First-principles data

[HSE06 hybrid DFT] MgHg3S2Se2 in Fmm2, no. 42: theoretical smallest direct gap = 0.999 eV
[HSE06 hybrid DFT] In2SSe2 in Immm, no. 71, with the lattice vectors of Sc2SSe2: theoretical smallest direct gap = 1.034 eV
[rMS-RPBEl] Ba2ZnBi2 in Ibam, no. 72: theoretical smallest direct gap = 0.489 eV
[M08-HX] AuBSe2 in I-42d, no. 122: theoretical smallest direct gap = 4.491 eV
[WC] scheelite-type CaMoO4 in I41/a: theoretical smallest direct gap = 3.165 eV [expt.: band gap = 3.87 eV (powder, optical band gap)]
[HSE12s] Sn4Se3Te, sheet, +1.5% biaxial strain in its plane: theoretical smallest direct gap = 1.542 eV, directionally averaged hole effective mass (harmonic mean) = 0.234 mₑ
[PBE0] zinc metagermanate in R-3c, no. 167: theoretical smallest direct gap = 4.546 eV
[HSE06 hybrid DFT] CuZnInSe3 in Cm, no. 8: theoretical smallest direct gap = 0.987 eV
[HSE06+D3] neon in Im-3m, no. 229, +3% biaxial strain parallel to (001): theoretical smallest direct gap = 14.68 eV, total energy per atom referenced to zero strain = -0.178 meV atom⁻¹, ⟨σ∥⟩ (tension positive) = -0.032 GPa [expt.: unstrained Ne (solid, Fm-3m): band gap = 21.4 eV (between occupied and unoccupied single-particle bands)]
[rev-vdW-DF2] La2S2Se in R-3m, no. 166: theoretical smallest direct gap = 2.611 eV
[MGGAC] Mg4AlGaO7 in P6_3/mmc, no. 194: theoretical smallest direct gap = 4.073 eV
[DD-RSH-CAM] monoclinic Cu2SiS3: theoretical smallest direct gap = 3.027 eV [expt.: band gap = 2.56 eV (powder)]
[HSE06 hybrid DFT] RbCuWO4 in I-4, no. 82, -3% biaxial strain parallel to (001): theoretical smallest direct gap = 3.690 eV, total energy per atom referenced to zero strain = 5.419 meV atom⁻¹, ⟨σ∥⟩ (tension positive) = -1.370 GPa
[HSE06 hybrid DFT] NiMoCl6 in R-3, no. 148: theoretical smallest direct gap = 1.382 eV, polycrystalline shear modulus in the Voigt-Reuss-Hill approximation = 24.70 GPa, Hill Young's modulus EH = 59.17 GPa, elastic modulus C11 = 56.10 GPa, elastic modulus C12 = 9.67 GPa, elastic modulus C13 = 22.78 GPa
[DFT (PBEsol)] zinc-blende BeSe in F-43m: theoretical smallest direct gap = 4.264 eV [expt.: smallest direct gap = 5.5 eV (zincblende, direct gap at zone centre)]
[DD-r2SCANH] zinc metavanadate in C2, no. 5, uniaxial strain ∥ [100]: -1%: theoretical smallest direct gap = 4.782 eV [expt.: unstrained ZnV2O6 (C2/m): smallest direct gap = 2.6 eV (powder, diffuse reflectance)]
[r2SCAN+rVV10] CS2 in P42/mnm, +2.25% biaxial strain in the (001) plane, other dimensions held: theoretical smallest direct gap = 3.221 eV
[HISS] C2N2Se in Cmce, no. 64: theoretical smallest direct gap = 5.481 eV
[DD-r2SCANH] CH4N2Se in P21212, at 3 GPa: theoretical smallest direct gap = 5.003 eV
[HSE06 hybrid DFT] ordered AlAs0.8Sb0.2 in I-4, no. 82, uniaxial strain ∥ [001]: +2.25%: theoretical smallest direct gap = 2.279 eV, directionally averaged hole effective mass (harmonic mean) = 0.251 mₑ, total energy per atom referenced to zero strain = 2.945 meV atom⁻¹, uniaxial normal stress (compression negative) = 1.802 GPa
[HSE06 hybrid DFT] β-CuCNS in R3m: theoretical smallest direct gap = 3.664 eV, directionally averaged hole effective mass (harmonic mean) = 0.695 mₑ [expt.: CuCNS (rhombohedral beta-CuCNS, R3m): smallest direct gap = 3.84 eV (film, UV-vis absorption)]
[HSEsol] Ga2AlPAs2 in Imm2, no. 44: theoretical smallest direct gap = 2.138 eV, directionally averaged hole effective mass (harmonic mean) = 0.203 mₑ
[r2SCANh] SrCaV2O7 in C2, no. 5: theoretical smallest direct gap = 4.827 eV
[RS-DDH] AuCl3 in P21/c: theoretical smallest direct gap = 2.697 eV
[HSE06 hybrid DFT] ScBiS3 in R3c, no. 161, biaxially strained by +2% in the (0001) plane, cell otherwise fixed: theoretical smallest direct gap = 2.606 eV, total energy per atom referenced to zero strain = 6.850 meV atom⁻¹, ⟨σ∥⟩ (tension positive) = 2.352 GPa
[B3PW91] La3LuSc2O9 in P3m1, no. 156, biaxially strained by -3% in the (0001) plane, cell otherwise fixed: theoretical smallest direct gap = 4.813 eV
[HSE06 hybrid DFT] Ga2STe2 in Imm2, no. 44, +0.75% biaxial strain parallel to (100): theoretical smallest direct gap = 2.398 eV, total energy per atom referenced to zero strain = 0.503 meV atom⁻¹, ⟨σ∥⟩ (tension positive) = 0.482 GPa
[rev-vdW-DF2] InSnGaF6 in P3, no. 143: theoretical smallest direct gap = 3.194 eV
[HSE06+D3] mercurous azide in P2_1/c, no. 14, at p = 0.5 GPa: theoretical smallest direct gap = 3.530 eV
[r2SCAN meta-GGA] lithium antimonate in R-3c, no. 167: theoretical smallest direct gap = 2.909 eV
[DFT-LDA] tungsten diselenide in P-6m2, no. 187, at p = 2 GPa: theoretical smallest direct gap = 1.531 eV [expt.: WSe2 (P63/mmc): smallest direct gap = 1.69 eV (as the energy of the A exciton, extrapolated to 0 K, by reflectance contrast spectroscopy, on a flake 20 nm thick)]
[WC] K6Na6BiSb3 in Cm, no. 8: theoretical smallest direct gap = 0.242 eV